Calculated properties

| Crystal | Symmetry | System | Method | Remark | Result | observed |
|---|---|---|---|---|---|---|
| K6CdO4 | P6_3mc | point defect N_O | r²SCAN+rVV10, against HSE06's band edges | - | defect's deepest level, from the nearer band edge 0.87 eV; defect's donor level, below the conduction-band bottom 2.24 eV; dopant acceptor level above the valence-band top 2.57 eV | - |
| Tl2SiSe3 | P-1 | - | r²SCAN+rVV10 | - | volume 28.5 Å³/atom | - |
| AgCd2AlTe4 | I-42m | Hg on Al's site | r²SCAN+rVV10, against HSE06's band edges | - | defect's donor level, below the conduction-band bottom 1.73 eV; defect's acceptor level, above the valence-band top 0.13 eV; defect's deepest level, from the nearer band edge 0.13 eV | - |
| Ba2Ga3Ge | Fmmm | - | DFT-r2SCAN | - | volume 28.3 Å³/atom | - |
| (001)-oriented ZrGa2 surface | I4_1/amd | - | r²SCAN+rVV10 | - | work function 3.98 eV | - |
| SrCdAl3 | I4mm | - | DFT-r2SCAN | - | spin polarisation of the current, negative for the minority spin 0.00 %; lowest plasma frequency of any direction 1.97 eV; highest plasma frequency of any direction 5.17 eV; resistivity times mean free path 25.1 10⁻¹⁶ Ω m²; resistivity times mean free path, along the best axis 18.2 10⁻¹⁶ Ω m²; resistivity times mean free path, along the worst axis 102.7 10⁻¹⁶ Ω m² | - |
| Y3N2 | R-3m | - | r²SCAN+rVV10 | - | elongation of the equilibrium shape 1; flatness of the equilibrium shape 1.18; mean surface energy of the equilibrium shape 1.24 J/m²; formation energy of a 5 nm particle -1.400 eV per atom | - |
| Mg4ZnO5 | C2/m | - | r²SCAN, without spin-orbit coupling, over all directions | - | electron effective mass 0.36 m_e | - |
| (114)-oriented CsI2 surface | I4/mmm | - | r²SCAN+rVV10 | - | surface energy 0.17 J/m2 | - |
| MgAl2S4 | R-3m | - | DFT-HSE06 | - | theoretical least direct gap 3.12 eV | MgAl2S4 (Pnma): optical gap = 4.33 eV (at 13 K, by optical absorption, on a single crystal) |
| (023)-oriented CoTi2O5 surface | Cmcm | - | r²SCAN+rVV10 | about 0.4 eV less on a face of like energy | semilocal electron affinity 4.30 eV; semilocal ionisation energy 5.59 eV | - |
| CoAs | P6_3/mmc | - | r²SCAN+rVV10 | the magnetic order is undecided | largest atomic moment 0.45 μB; magnetisation 0.00 T; size of the spin polarisation at Fermi level 0.00 %; lead of parallel spins over the best other order -3 meV per magnetic atom | - |
| La3SbO3 | C2/m | - | DFT-HSE06 | - | theoretical least direct gap 1.41 eV; theoretical band gap with spin-orbit coupling 1.24 eV; density 6.31 g/cm³; energy above competing phases -10 meV/atom | - |
| Ag2Zn2Mo3O12 | P1 | - | r²SCAN+U | - | volume 14.3 Å³/atom | - |
| Ba3MgTl | Cmcm | - | r²SCAN+rVV10 | - | density 4.87 g/cm³; energy above competing phases 23 meV/atom; cohesive energy 2.43 eV/atom; states at Fermi level 0.65 per eV per atom | - |
| Mg5Ag4 | P6_3/mcm | - | DFT-r2SCAN | - | theoretical band gap 0.00 eV | - |
| Li2FeScSi4O12 | C2 | - | r²SCAN+U | - | bulk modulus 114 GPa | - |
| Ba4Mn3O10 | Cmce | neutral point defect V_Mn, Mn-rich | r²SCAN+U | - | formation energy 8.45 eV | - |
| CrRh7Se36Cl24 | P1 | - | r²SCAN+rVV10 | - | shear modulus 9 GPa; Young's modulus 23 GPa | - |
| (116)-oriented CuHgSe2 surface | I-42d | - | r²SCAN+rVV10 | - | surface energy 0.48 J/m2 | - |
| BiScO4 | I4_1md | - | DFT-r2SCAN | - | shear modulus 75 GPa; Young's modulus 196 GPa | - |
| Sr23PtNb4O32 | Cm | - | DFT-r2SCAN | - | formation energy -2.97 eV/atom | - |
| FeRh4Ge2 | I4/mmm | - | DFT-r2SCAN | - | bulk modulus 205 GPa | - |
| Li2AgSn2 | I41/amd | (103) surface | DFT-r2SCAN | - | work function 3.81 eV | - |